Computed values

Formula; Space group; Case; Method; Remark; Result; experiment
tetragonal GaInN4Sc2; I4/mmm, No. 139; -; MACE-MPA-0 (machine-learned potential); -; volume per atom 11.5 Å³ per atom; -
monoclinic Hf2S8SnTi; Cm, No. 8; -1.5% biaxial strain in the (100) plane; MACE-MPA-0+D3(BJ) (machine-learned potential); -; volume per atom 20.7 Å³ per atom; -
tetragonal InN4Sc2Y; I-4m2, No. 119; +0.75% biaxial strain in the (001) plane; SevenNet-l3i5 (machine-learned potential); -; "strain energy per atom 1.362 meV/atom; average in-plane stress (tensile positive) 2.246 GPa"; -
trigonal MoO9W2; P-3m1, No. 164; +2.4% biaxial strain in the (11-20) plane; HSE06@PBE; -; calculated energy gap 1.97 eV; -
quartz-type BeF2; P3121, No. 152; -; HSE06@PBE; -; calculated energy gap 10.50 eV; -
Ga4TeSe2S; P3m1; -; MACE-MPA-0+D3(BJ) (machine-learned potential); -; formation energy from the elements -0.53 eV/atom; -
PtAgSn2; P-3m1; -; DFT (PBE); -; min. optical phonon freq. at Γ (imag. as negative) 67.39 1/cm; -
tetragonal N3Nb2Ti; P4/mmm, No. 123; -; PET-OMat-S (machine-learned potential); -; K0 275 GPa; -
orthorhombic Ge4SiSn; Imm2, No. 44; -2% biaxial strain in the (001) plane; GFN1-xTB (tight binding); -; "strain energy per atom 6.303 meV/atom; average in-plane stress (tensile positive) -2.049 GPa"; -
hexagonal CrMo3N4; P-6m2, No. 187; P3m1 order with 6% unlike pairs; DFT (PBE); doubtful: it includes the strain energy of another functional's geometry; ΔE relative to the P-3m1 configuration 1.280 meV/atom; -
trigonal C3PbSi3Sn; P3m1, No. 156; -; SevenNet-l3i5 (machine-learned potential); "doubtful: it relaxed to a cell whose proportions differ from the given one's by over 8%; without LO-TO splitting"; highest Γ-point phonon frequency 727 1/cm; -
rock-salt MnO; Fm-3m; -; DFT (PBE); not the ground state; "electronic density of states near the Fermi level (within about 0.2 eV) 0.314 states/eV per atom; average electron speed at the Fermi level 2.941 10⁵ m/s; DOS spin polarization near EF 46.76 %; maximum local spin moment 4.797 Bohr magnetons"; ordered moment = 4.7 μB (rock-salt, for Mn)
monoclinic GeO12Si4Sn; C2, No. 5; +2% biaxial strain in the (001) plane; PET-OMat-S (machine-learned potential); -; volume per atom 14.8 Å³ per atom; -
NaLiMn2O4; P2; -; SevenNet-0+D3(BJ) (machine-learned potential); -; volume per atom 10.3 Å³ per atom; -
rhombohedral ordered Ti0.5Zr0.5O2; R-3m, No. 166; at 6 GPa; DFT (PBE); -; volume per atom 10.1 Å³ per atom; -
trigonal Mg2O3Zn; P-3m1, No. 164; +1% biaxial strain in the (11-20) plane, other dimensions held; SCAN; -; hole eff. mass (directional harmonic avg.) 1.105 m0; -
Br6Mg2Sn; -; isolated sheet; DFT (PBEsol); -; calculated minimum vertical band gap 3.161 eV; -
KLaNbRuO6; F-43m; +3% uniaxial strain along [111], other dimensions held; DFT (PBEsol); doubtful; "electronic density of states near the Fermi level (within about 0.2 eV) 0.343 states/eV per atom; DOS spin polarization near EF -61.25 %; maximum local spin moment 0.713 Bohr magnetons"; -
tetragonal FeNi; P4/mmm, No. 123; on the lattice of FePd; SevenNet-l3i5 (machine-learned potential); without LO-TO splitting; highest Γ-point phonon frequency 55 1/cm; -
L11 CuNi; R-3m, No. 166; +3% uniaxial strain along [0001], other dimensions held; MEAM (force field); -; "strain energy per atom 9.175 meV/atom; uniaxial stress (tension positive) 8.319 GPa"; -
Zn4SSe3; Pmm2; at 4 GPa; rev-vdW-DF2; doubtful: the average over energy may be far from the value at the Fermi level itself, and can even change the other way; electronic density of states near the Fermi level (within about 0.2 eV) 0.208 states/eV per atom; -
cubic O3SnSr; -; -; DFT (PBE); -; volume per atom 13.9 Å³ per atom; O3SnSr (Pnma): volume = 13.07 Å³/atom (diffraction)
Al2TaNbO8; Cm; -1.5% uniaxial strain along [010]; DFT (PBEsol); -; "a-axis length 12.24 angstrom; length of lattice vector b 3.721 angstrom; cell parameter along the c axis 6.484 angstrom; crystal density 5.390 g cm⁻³; average nearest-neighbour interatomic distance 1.859 angstrom; d_min(Ta–first shell) 1.815 angstrom"; -
tetragonal BiNaTe2; P4/mmm, No. 123; -; DFT (LDA); doubtful; average electron speed at the Fermi level 3.359 10⁵ m/s; -